Computed values

| Compound | Symmetry | System | Theory | Remark | Result | measured |
|---|---|---|---|---|---|---|
| Cd2Pb2SSe2Te | Amm2, No. 38 | - | DFT (r2SCAN) | doubtful | CBM effective mass 0.36 m0 | - |
| C28H30O2S2 | P-1, No. 2 | - | DFT (LDA) | - | CBM effective mass 1.73 m0 | - |
| Mg4SSe2Te | C222, No. 21 | +1.6% [001] uniaxial strain, lateral dimensions fixed | DFT-PBEsol | - | CBM effective mass 0.20 m0 | - |
| KYNb2O6 | I-42m, No. 121 | lattice fixed to that of KLaNb2O6 | vdW-DF-C09 | - | density of states within about 0.2 eV of the Fermi energy 0.387 states/eV per atom | - |
| YIn2AlN4 | P4/mmm, No. 123 | - | hybrid DFT (HSE06) | - | calculated band gap 1.09 eV | - |
| Li3AuTe2 | I4_132, No. 214 | - | SevenNet-0 (machine-learned potential) | - | softest optical mode frequency at q = 0 (negative if unstable) 20.53 1/cm | - |
| anti-B-sesquioxide-type Mg3N2 | C2/m | - | hybrid DFT (HSE06) | - | calculated direct band gap 2.704 eV; hole conductivity effective mass (directional harmonic mean) 0.590 m0 | Mg3N2 (anti-bixbyite, Ia-3): band gap = 2.8 eV |
| HfMgTi2P2 | I4mm, No. 107 | - | vdW-DF-C09 | - | mean atomic volume 16.1 Å3/atom | - |
| SrPtSi3 | I4mm, No. 107 | - | PET-OMat-S (machine-learned potential) | - | softest optical mode frequency at q = 0 (negative if unstable) 117.3 1/cm | - |
| C2H6Zn | P2_1/c, No. 14 | pressure: 1 GPa | rMGGAC | - | CBM effective mass 1.01 m0 | - |
| Ti4CoCu8Al3 | P4/mmm, No. 123 | - | r2SCAN+rVV10 | - | density of states within about 0.4 eV of the Fermi energy 0.548 states/eV per atom; near-EF spin polarization 4.17 %; maximum site-projected spin moment 1.810 μB | - |
| GaAlSb2 | Pmm2 | - | hybrid DFT (HSE06) | - | E_form -0.26 eV/atom | - |
| Li2CaGe | Fm-3m, No. 225 | - | vdW-DF-C09 | - | bulk elastic modulus 42 GPa | - |
| C14H12N2O4 | P-1, No. 2 | +1.6% (001) biaxial strain, out-of-plane dimension fixed | r2SCAN+D3(BJ) | - | energy difference ΔE with respect to the unstrained lattice 0.772 meV/atom; mean biaxial stress (tension positive) 0.852 GPa | - |
| UMn2Ge2 | I4/mmm, No. 139 | +3.6% (001) biaxial strain, out-of-plane dimension fixed | HISS | - | total magnetic moment per atom 2.28 μB per atom | unstrained UMn2Ge2 (I4/mmm): saturation moment per atom = 1.23 μB (single crystal, pulsed-field magnetisation along the easy c axis) |
| MgBe3Ge4P8 | C2, No. 5 | - | GLLB-SC | - | calculated direct band gap 1.896 eV | - |
| wolframite-type nickel molybdate | - | under biaxial strain of -3% in the (001) plane | PBEsol+DMFT | - | largest long-lived d-shell local moment in the paramagnetic state 1.809 μB; largest instantaneous d-shell magnetic moment 1.869 μB | - |
| MgAgInSe2S | P1, No. 1 | 50% unlike-species pairs, P1 ordering | hybrid DFT (HSE06) | - | D_calc 4.588 g/cm3; mean nearest-neighbour (NN) spacing 2.512 angstrom; a 7.278 angstrom; b-axis length 7.282 angstrom; unit-cell edge length c 7.313 angstrom | - |
| Ga4N3P | R3m, No. 160 | - | PET-OMAD-S (machine-learned potential) | - | mean atomic volume 13.2 Å3/atom | - |
| CoNi5 | C2/m, No. 12 | under biaxial strain of +1% in the (001) plane | DFT-PBEsol | - | maximum first-shell Ni–neighbour separation r_max 2.480 angstrom; (001) out-of-plane strain -0.578 % | - |
| TiNb3Co7Al | R3m | - | DFT-PBEsol | - | mean atomic volume 12.4 Å3/atom | - |
| gold(III) chloride | P2_1/c, No. 14 | +1% (001) biaxial strain, out-of-plane dimension fixed | rev-vdW-DF2 | - | calculated band gap 1.06 eV | - |
| Zr3S3Se2Te | P3m1 | +0.8% biaxial strain in the (0001) plane | GFN1-xTB (tight binding) | - | density of states within about 0.2 eV of the Fermi energy 0.550 states/eV per atom | - |
| Cu2ZnSiTe4 | Ama2, No. 40 | - | PET-MAD-S 1.6 (machine-learned potential) | - | ΔE vs. I-42m order 5.277 meV/atom | - |
| silver zinc tin sulfide | P-42m, No. 111 | 33% unlike-species pairs, P-42m ordering | DFT-PBEsol | - | E_form -0.21 eV/atom | - |
| BaGe2 | P-3m1 | - | r2SCAN+D3(BJ) | doubtful: it includes the strain energy of another functional's geometry | E_form -0.60 eV/atom | - |
| CoInGe | P4/nmm, No. 129 | - | WC | doubtful: it includes the strain energy of another functional's geometry | E_form -0.11 eV/atom | - |
| PdNi2Si4 | R-3m, No. 166 | - | DFT (r2SCAN) | - | mean atomic volume 13.6 Å3/atom | - |
| RuPd3Ni2Si3 | Amm2, No. 38 | - | hybrid DFT (HSE06) | - | mean atomic volume 12.9 Å3/atom | - |
| BaCoRh4P2 | Immm, No. 71 | - | PET-OMat-S (machine-learned potential) | - | softest optical mode frequency at q = 0 (negative if unstable) 68.73 1/cm | - |
| In7P4As3 | R3m, No. 160 | - | DFT-PBEsol | - | E_form -0.19 eV/atom | - |
| CsSnSb | P6_3mc, No. 186 | - | TPSS | - | E_form -0.36 eV/atom | - |